| Compound | Symmetry | System | Theory | Remark | Result | lab value |
|---|---|---|---|---|---|---|
| Cu3Mn | No. 47 | -3% biaxial strain in the (001) plane | PET-OMat-S (machine-learned potential) | doubtful: it relaxed to a cell whose proportions differ from the given one's by over 8% | strain energy 10.86 meV/atom; mean in-plane stress σ_∥ (positive = tensile) -4.573 GPa | - |
| Lu5Cr2In4 | No. 55 | - | GGA-PBE | - | a-axis length 8.010 angstrom; unit-cell parameter b 18.28 angstrom; lattice parameter c 3.551 angstrom | - |
| Ni4N | No. 215 | +1% biaxial strain in the (001) plane | GGA-PBEsol | - | calculated density 8.011 g cm⁻³; mean nearest-neighbour distance 1.734 angstrom; minimum distance from Ni to its nearest neighbors 1.734 angstrom; longest center-to-vertex distance in the Ni coordination polyhedron 1.734 angstrom; out-of-plane strain ε_⊥ for the (001) orientation -1.937 % | - |
| MnRuP2 | P21/m | -3% biaxial strain in the (100) plane | GGA-PBEsol | - | electronic density of states near the Fermi level (within about 0.2 eV) 0.402 states/eV per atom; strain energy 29.98 meV/atom; mean in-plane stress σ_∥ (positive = tensile) -13.73 GPa | - |
| FeCo3 | No. 47 | - | GGA-PBE | doubtful: it includes the strain energy of another functional's geometry | E_form 0.04 eV per atom | - |
| Sc4O3S3 | No. 10 | - | SCAN | doubtful: it includes the strain energy of another functional's geometry | E_form -2.71 eV per atom | - |
| cubic PbTiO3 | Pm-3m | - | optB86b-vdW | - | E_form -2.55 eV per atom | PbTiO3 (P4mm): formation enthalpy = -1194 kJ/mol (298 K, Kubaschewski's thermochemical tables) |
| anhydrite (CaSO4) | No. 63 | - | PET-MAD-S 1.6 (machine-learned potential) | - | average volume per atom 12.7 Å^3/atom | volume = 12.73 Å³/atom (diffraction) |
| Lu12MnFe2Pb2 | No. 139 | - | GGA-PBE | - | magnetic moment per atom 0.00 Bohr magnetons per atom | - |
| calcite-type FeBO3 | No. 167 | - | r²SCAN | not the ground state | average volume per atom 9.0 Å^3/atom | volume = 8.95 Å³/atom (diffraction) |
| In5Bi3 | No. 140 | at 1 GPa | GGA-PBE | - | calculated energy band gap 0.00 eV | In5Bi3 (tetragonal, I4/mcm) at ambient pressure: band gap = 0 eV (a metal, no gap) |
| TaWS2Se2 | No. 156 | -2.4% biaxial strain in the (0001) plane, other dimensions held | PBE+D3(BJ) | - | calculated energy band gap 0.00 eV | - |
| BC2N | P2221 | -1% uniaxial strain along [001] | DFT-LDA | - | calculated lowest direct band-gap energy E_dir 1.995 eV | - |
| Ti2CN | No. 166 | +3% biaxial strain in the (0001) plane | r²SCAN | - | out-of-plane strain ε_⊥ for the (0001) orientation -1.513 % | - |
| Si3GeSn2 | P3m1 | - | PET-OMat-S (machine-learned potential) | - | lowest zone-center optical phonon frequency (negative if imaginary) 39.50 1/cm | - |
| VPt3 | Pm-3m | - | GGA-PBEsol | - | calculated density 18.25 g cm⁻³; mean nearest-neighbour distance 2.735 angstrom; a-axis length 3.868 angstrom; average V-site bond length (12 nearest neighbors) 2.735 angstrom | a = 3.879 Å (diffraction) |
| HfZrV2S8 | P2/m | spins alternating (001) planes | PBE+D3(BJ) | - | average volume per atom 18.8 Å^3/atom | - |
| WMo | Pmm2 | +1.2% uniaxial strain along [010] | rev-vdW-DF2 | - | electronic density of states near the Fermi level (within about 0.2 eV) 0.542 states/eV per atom | - |
| HfZr2TiSi8 | No. 8 | - | SevenNet-0 (machine-learned potential) | - | Voigt–Reuss–Hill shear modulus 52.61 GPa; isotropic Young's modulus in the Voigt–Reuss–Hill (VRH) scheme 139.4 GPa; ν (Hill average) 0.325; longitudinal wave velocity of the polycrystalline aggregate 6.120 km/s; polycrystalline transverse sound velocity 3.115 km/s; Debye characteristic temperature from elastic data 411.0 K | - |
| K2NiF4-type La2NiO4 | - | - | GGA-PBEsol | - | average volume per atom 13.8 Å^3/atom | volume = 13.52 Å³/atom (diffraction) |
| HgCd2S2Se | No. 156 | - | Stillinger-Weber (force field) | - | average volume per atom 25.9 Å^3/atom | - |
| ZnSiN2 | No. 156 | +1.2% biaxial strain in the (0001) plane | GGA-PBE | - | out-of-plane strain ε_⊥ for the (0001) orientation -0.500 % | - |
| Cd2SeTe | P3m1 | - | GGA-PBEsol | - | elastic tensor component C33 77.12 GPa; elastic tensor component C44 12.05 GPa; ν (Hill average) 0.360; longitudinal wave velocity of the polycrystalline aggregate 3.362 km/s; polycrystalline transverse sound velocity 1.573 km/s; Debye characteristic temperature from elastic data 168.0 K | - |
| LaSb2FeO6 | No. 146 | - | revPBE | - | maximum local spin moment 3.910 Bohr magnetons | - |